First-principles data

HISS predicts that the (1 0 0) surface plane of Zn5SeTe4 (space group I-4m2, tetragonal) (4.2 Å thin film) has an ionization potential of 6.17 eV.
r²SCAN gives the (100) surface of Nb2Co2In (space group P4/mbm) (10.5 Å film) an average nearest-neighbor distance of 2.503 Å, a film thickness t from the outermost nuclear positions of 8.878 Å and a smallest interatomic separation of 2.395 Å.
r²SCAN gives the (0 1 0) surface plane of NbW2Mo3 (space group Cmmm, orthorhombic) (9.5 Å thin film) a near-Fermi-level density of states (DOS, window half-width ≈ 0.2 eV) of 1.397 states/eV per atom.
PBEsol gives a (110)-oriented film of ZrAg4 (roughly 14 Å in thickness, a {210} face of the cubic parent, outermost silver substituted with gold) a work function φ of 4.95 eV.
r²SCAN predicts that a neutral vacancy on the Cu sublattice (site 3 of 5) in AuCu5Sn5Bi (space group P1, triclinic) (supercell size: 24 atoms) has a near-Fermi-level density of states (DOS, window half-width ≈ 0.4 eV) of 0.373 states/eV per atom.
PET-OMat-S (machine-learned potential) predicts that Ti substituting for Mn in MnCoNi2 (space group P4/mmm) (1 in 8) has a ΔE_sub of -1.20 eV.
LDA gives Au substituting for Rh in B2 MnRh (1/16 substitution) a near-Fermi-level density of states (DOS, window half-width ≈ 0.4 eV) of 0.877 states/eV per atom, a spin polarization P close to the Fermi level of 43.10 %, a cell spin magnetic moment of 65 μ_B and a largest local magnetic moment (spin contribution) of 3.323 μ_B.
BEEF-vdW predicts that a neutral vacancy on the Zr sublattice (site 1 of 3) in Zr10Si7 (space group P-31m, trigonal) (34-atom host supercell, Si-rich regime) (remark: doubtful: it includes the strain energy of another functional's geometry) has an E_form of 1.91 eV.
PBEsol predicts that a (10-10)-oriented film of RbVBr3 (t ≈ 13 Å, outermost Rb atoms replaced with K) has a magnetic moment per atom of 0.60 μB per atom.
PBEsol gives a neutral Pd-on-Ti antisite defect in Sr2TiPd3As4 (space group P-4m2, tetragonal) (supercell size: 40 atoms, reference: pure elements) an E_form of 0.55 eV.
BEEF-vdW gives Cu4SiGeTe6 (space group Cm, monoclinic) a calculated bandgap energy of 0.00 eV.
PBEsol gives the (10-10) surface plane of La2Cu3Al (space group P63/mmc, hexagonal) (14.4 Å thin film) a near-Fermi-level density of states (DOS, window half-width ≈ 0.2 eV) of 0.593 states/eV per atom.
HSE06 gives a neutral Rh vacancy (next to 12 Rh) in YRh7 (space group Fm-3m) (32-atom cell) a near-Fermi-level density of states (DOS, window half-width ≈ 0.4 eV) of 0.648 states/eV per atom.
PBEsol predicts that WRhAl2 (space group Cmmm) has an elastic Debye temperature θD of 385.8 K.
When undoped CuInS2 (I-42d) is measured, the band gap is 1.5 eV (optical absorption and thermoreflectance). HISS predicts that Sb substituting for In in chalcopyrite CuInS2 (space group I-42d) (1 in 8) has a calculated widest band gap in the vicinity of the Fermi level of 1.343 eV and a calculated occupied-unoccupied gap of 1.343 eV.
PBEsol+D3 predicts that the (1 1 1) surface plane of Cs2CeI6 (space group Fm-3m, cubic) (13.6 Å thin film) (remark: doubtful: it includes the strain energy of another functional's geometry) has a surface energy σ of 0.16 J/m2.
SG4 predicts that neutral interstitial La in Sr2LaRh (space group Cm, monoclinic) (supercell size: 36 atoms) has a near-Fermi-level density of states (DOS, window half-width ≈ 0.4 eV) of 0.895 states/eV per atom.
r²SCAN predicts that a neutral Sc vacancy (site 2 of 5) in YSc5AlN7 (space group Cm) (28-atom cell) has a mean radial displacement of the defect's first coordination shell (positive outward) of 0.118 Å and a maximum change in position of a host atom of 0.196 Å.
r²SCAN predicts that Ag substituting for Ga in zinc-blende GaN (space group F-43m) (1 in 16) has a cell length a of 4.527 Å, a ⟨dNN⟩ (dopant site, 4-fold coordination) of 2.178 Å and a volume change per atom of 1.978 %.
vdW-DF-cx predicts that Pb substituting for Al (site 1 of 3) in Ca2MgAu3Al4 (space group C222) (1 in 12) (remark: doubtful: it includes the strain energy of another functional's geometry) has a ΔE_sub of 1.23 eV.
r²SCAN predicts that the (10-10) surface plane of Ca2Mg3Ag (space group P63/mmc, hexagonal) (5.3 Å thin film) (remark: doubtful) has a near-Fermi-level density of states (DOS, window half-width ≈ 0.2 eV) of 0.642 states/eV per atom.
WC gives S substituting for P (site 4 of 4) in Zr7P4 (space group P-1, triclinic) (1/16 substitution) (remark: doubtful: it includes the strain energy of another functional's geometry) a ΔE_sub of -0.24 eV.
SCAN predicts that the neutral N interstitial in ScHf3Al8 (space group P3m1, trigonal) (supercell size: 36 atoms) has a near-Fermi-level density of states (DOS, window half-width ≈ 0.4 eV) of 0.356 states/eV per atom.
LDA gives Ba3Y2O6 (space group I4/mmm, tetragonal) a calculated bandgap energy of 2.49 eV.